Computed values

Crystal	Symmetry	Case	observed	Theory	Remark	Result
monoclinic HgCsBrI$_2$	P2$_1$/m, monoclinic	(0 1 0) surface, t$_{film}$ = 16.8 Å	-	r²SCAN	-	electron affinity 3.74 eV
Cu2Al3	P-3m1	Li substituting for Cu, 1 in 12	-	r²SCAN	-	lattice constant a 4.108 Å; lattice constant c 4.999 Å; mean distance from the doped site to its 11 nearest neighbours 2.607 Å; change in volume per atom 0.543 %
Y5Ru4Ga	P4/mmm	-	-	HSE06	doubtful	density of states within about 0.2 eV of the Fermi level 0.502 states/eV per atom
trigonal Zn$_6$SSe$_2$Te$_3$	P3m1, trigonal	neutral interstitial zinc, cell size N$_{atoms}$ = 36	-	PBEsol	-	calculated widest gap near the Fermi level 0.625 eV; calculated gap between filled and empty levels 0.625 eV
tetragonal In$_4$Ca$_9$	I4/m, tetragonal	(1 0 1) surface, t$_{film}$ = 4.9 Å	-	r²SCAN	-	surface energy 0.58 J/m²
orthorhombic Au$_6$TiY	Pmm2, orthorhombic	neutral gold vacancy (site 2 of 4), 32-atom supercell, elemental reference states	-	PBEsol	-	formation energy 1.51 eV
monoclinic Ga$_6$P$_3$As$_2$Sb	Pm, monoclinic	neutral phosphorus vacancy (site 2 of 3), cell size N$_{atoms}$ = 24	-	Hartree-Fock	doubtful	net spin moment of the cell 0.000 μB; largest spin moment on one atom 0.098 μB
orthorhombic AgC$_2$N$_3$ (silver(I) dicyanamide)	Pnma, orthorhombic	-	a = 16.133, b = 3.612, c = 5.983 Å (diffraction, on the paper's own axes)	PBEsol	-	lattice constant a 15.73 Å; lattice constant b 3.577 Å; lattice constant c 6.528 Å
VW2Si6	C222	(001) surface, 19.3 Å film	-	PBEsol	-	work function 4.39 eV
monoclinic Zn$_2$MgO$_3$	Cc, monoclinic	-	Zn2MgO3 (alloy, P63mc): band gap = 3.99 eV (film, optical transmission)	DD-r²SCANH	-	calculated widest gap near the Fermi level 4.477 eV; calculated gap between filled and empty levels 4.477 eV
tetragonal AlZn$_2$Y$_2$	P4/mbm, tetragonal	(1 0 0) surface, t$_{film}$ = 10.4 Å	-	WC	-	density of states within about 0.2 eV of the Fermi level 0.945 states/eV per atom
rhombohedral In$_2$Sc$_2$Y$_3$N$_7$	R3m, rhombohedral	neutral indium antisite on the scandium site (site 1 of 2), cell size N$_{atoms}$ = 42	-	GW (G0W0@PBEsol)	-	calculated widest gap near the Fermi level 1.923 eV; calculated gap between filled and empty levels 1.923 eV
rhombohedral PtSnTiS$_6$	R3, rhombohedral	nanosheet, 1L	-	HSEsol	-	electron effective mass 0.93 electron masses
orthorhombic CsB$_3$H$_8$ (cesium octahydridotriborate)	Cmcm, orthorhombic	neutral interstitial hydrogen, cell size N$_{atoms}$ = 72	-	PBEsol	-	largest shift of a host atom 0.972 Å
hexagonal Ti$_5$Ge$_3$N	P6$_3$/mcm, hexagonal	carbon at the nitrogen position, substituted fraction x = 1/4	-	r²SCAN	-	lattice constant a 7.501 Å; lattice constant c 5.255 Å; mean distance from the doped site to its 6 nearest neighbours 2.155 Å; change in volume per atom 0.431 %
YInSe3	P21/m	(100) surface, 13.9 Å film	-	PBEsol	-	calculated smallest direct gap 1.671 eV
Li2BaGeO4	I-42m	(100) surface, 13.4 Å film	-	HISS+SOC	doubtful: it includes the strain energy of another functional's geometry	surface energy 0.85 J/m²
trigonal PbCo$_2$Ir$_2$GeO$_{12}$	P31m, trigonal	-	-	PBEsol	-	density of states within about 0.4 eV of the Fermi level 0.649 states/eV per atom; spin polarisation near the Fermi level -13.91 %; largest spin moment on one atom 0.291 μB
cubic Fe$_4$BaSb$_{12}$	Im-3, cubic	neutral antimony antisite on the iron site, cell size N$_{atoms}$ = 34	-	r²SCAN	-	density of states within about 0.4 eV of the Fermi level 0.266 states/eV per atom; spin polarisation near the Fermi level -18.35 %; net spin moment of the cell 1.061 μB; largest spin moment on one atom 0.562 μB
orthorhombic Zn$_2$CuPd$_6$	Fmmm, orthorhombic	(1 0 0) surface, t$_{film}$ = 6.0 Å	-	vdW-DF-cx	-	calculated band gap 0.00 eV
orthorhombic Al$_4$Co$_2$TaTi	Pmm2, orthorhombic	neutral cobalt antisite on the tantalum site, cell size N$_{atoms}$ = 32	-	HSE06	-	density of states within about 0.4 eV of the Fermi level 0.325 states/eV per atom
rhombohedral Hf$_3$S$_2$SeTe$_3$	R3, rhombohedral	-	-	rev-vdW-DF2	-	density of states within about 0.2 eV of the Fermi level 0.169 states/eV per atom
hexagonal MnScGe	P-62m, hexagonal	-	-	PBEsol	-	magnetic moment 0.70 μB per atom
rhombohedral SnCdAsSb	R3m, rhombohedral	-	-	PET-OMat-S (machine-learned potential)	-	volume 33.0 Å³ per atom